DFT results

compound; symmetry; system; method; remark; result; observed
alpha-Ga₄GeO₈; -; at 12 gigapascals; PBE; -; "longest distance from Ga to its first shell of neighbours 2.068 Å; change in volume -8.171 %"; -
lanthanum aluminum silicide LaAlSi; I4₁md, no. 109; -2.4% (001) biaxial strain; SevenNet-0 (machine-learned potential); -; volume 22.4 Å³/atom; -
gallium monophosphide; R3̄m, no. 166; -; r2SCAN; -; volume 20.3 Å³/atom; GaP (F-43m): volume 20.24 Å³/atom (diffraction)
Li2Mn3RhO8; R-3m; -; PBE+U; -; largest spin moment on one atom 3.570 μB; -
barium calcium titanium oxide Ba₂CaTi₃O₉; Cmmm, no. 65; [001], [100] shear strain component = +1.2%; HSE06+D3(BJ)-ATM; -; theoretical smallest direct gap 3.382 eV; -
cesium tin selenide Cs₂SnSe₃; C2/m, no. 12; -; r2SCAN; -; mean electron effective mass 0.45 m_e; -
sodium scandium zinc nitride NaScZn₄N₄; P2/m, no. 10; -; PBEsol; doubtful; "mean electronic relative permittivity 8.617; long-wavelength refractive index (mean over directions) 2.936"; -
yttrium gallium nitride Y₄GaN₅; R3m, no. 160; -; SCAN; -; theoretical band gap 1.23 eV; -
h-boron nitride; -; uniaxially strained by +3.6% along [11̄00]; r2SCAN+rVV10; -; volume 9.1 Å³/atom; unstrained BN (P63/mmc): volume 9.04 Å³/atom (diffraction)
elemental tin; P6₃/mmc, no. 194; -; r2SCAN; -; lowest optical phonon at the zone centre (negative if imaginary) 29.05 cm⁻¹; -
hafnium zirconium nitride Hf₅ZrN₆; P2/m, no. 10; uniaxially strained by +1% along [010], zero transverse strain; r2SCAN; -; "density of states within about 0.4 eV of the Fermi level 0.295 states/eV per atom; energy relative to the unstrained cell 1.590 meV/atom; uniaxial stress, positive in tension 4.698 GPa"; -
WSSe; -; atomically thin sheet, biaxial strain ε_∥ = -1.5%; HSE06; doubtful; electron affinity 3.80 eV; -
ordered TiSi₀.₅Ge₀.₅; Pmmm, no. 47; -; LDA; -; formation energy -0.58 eV/atom; -
Al₂NP; P6̄m2, no. 187; -; MACE-MPA-0+D3(BJ) (machine-learned potential); without LO-TO splitting; highest zone-center phonon frequency 699 cm-1; -
strontium tin titanium oxide Sr₂SnTiO₆; Pmm2, no. 25; using the Ba₂SnTiO₆ cell parameters; HSE06; -; theoretical band gap 3.53 eV; -
NbS₂Cl₂; C2/m, no. 12; uniaxially strained by -1.6% along [100]; PBE+D3(BJ); -; mean electron effective mass 0.94 m_e; -
lutetium magnesium aluminum carbide LuMgAlC₂; P4̄m2, no. 115; using the LuCdAlC₂ cell parameters; PBE; -; mean electron effective mass 0.29 m_e; -
ordered GaSb₀.₇₅P₀.₂₅; P4̄3m, no. 215; +1% biaxial strain parallel to (001), zero out-of-plane strain; PBEsol; -; "density of states within about 0.2 eV of the Fermi level 0.022 states/eV per atom; energy relative to the unstrained cell 1.427 meV/atom; mean in-plane stress, positive in tension 1.290 GPa"; -
magnesium tin cadmium selenide Mg₂SnCdSe₄; P4/mmm, no. 123; -; MACE-MPA-0 (machine-learned potential); -; volume 23.5 Å³/atom; -
ZnO; P42/mnm; -2.25% uniaxial strain along [100], other dimensions held; revPBE; -; theoretical smallest direct gap 0.899 eV; unstrained ZnO (wurtzite, P63mc): band gap 3.37 eV
germanium(II) selenide; -; atomically thin sheet, biaxial strain ε_∥ = +1.5%; PBE; -; ionization energy 4.78 eV; -
MgVGeO5; P-1; -; r2SCAN; -; largest spin moment on one atom 1.020 μB; -
CuPt-ordered InGaP2; R3m; -; r2SCAN; -; hole mass (harmonic mean over directions) 0.209 m_e; -
scandium yttrium oxide ScYO₃; P3m1, no. 156; at 10 gigapascals; PBEsol; -; "lattice constant a 3.472 Å; lattice constant c 5.470 Å; density 5.289 g/cm³; mean distance to the nearest neighbour 2.124 Å; mean distance from the Sc site to its 7 nearest neighbours 2.216 Å"; ScYO3 (perovskite, Pnma) at ambient pressure: density 4.931 g/cm³ (from unit-cell volume)
TaPtS4; P2/m; at 0.5 GPa; LDA; -; density of states within about 0.2 eV of the Fermi level 0.559 states/eV per atom; -
ordered In₀.₅GaAl₀.₅S₃; Cm, no. 8; -; PBEsol; -; mean distance from the S site to its first shell of neighbours 2.433 Å; -
Si₂GeO₆; C222, no. 21; uniaxially strained by +2.4% along [100]; rigid-ion Morse (force field); -; "energy relative to the unstrained cell 3.154 meV/atom; uniaxial stress, positive in tension 2.856 GPa"; -
pyrochlore indium digermanate; -; -; HSE06@PBE; -; theoretical smallest direct gap 3.080 eV; In2Ge2O7 (C2/m): band gap 4.43 eV
RuCuAl₂ intermetallic; Amm2, no. 38; -3% biaxial strain parallel to (001), zero out-of-plane strain; PBEsol; doubtful; energy relative to the unstrained cell 30.88 meV/atom; -
strontium hafnium zinc germanide SrHfZn₆Ge₃; P6̄, no. 174; -0.8% (0001) biaxial strain; PBEsol; -; strain normal to the (0001) plane 0.611 %; -
monoclinic nickel tungsten oxide; -; (100)-layered antiferromagnetic order; SCAN; -; largest spin moment on one atom 1.659 μB; NiWO4 (P2/c): ordered moment 2.25 μB (for Ni, by neutron diffraction, on a single crystal)
lanthanum niobium selenide LaNbSe₄; I4₁/a, no. 88; -2% (001) biaxial strain; HSE06@PBE; -; theoretical smallest direct gap 1.788 eV; -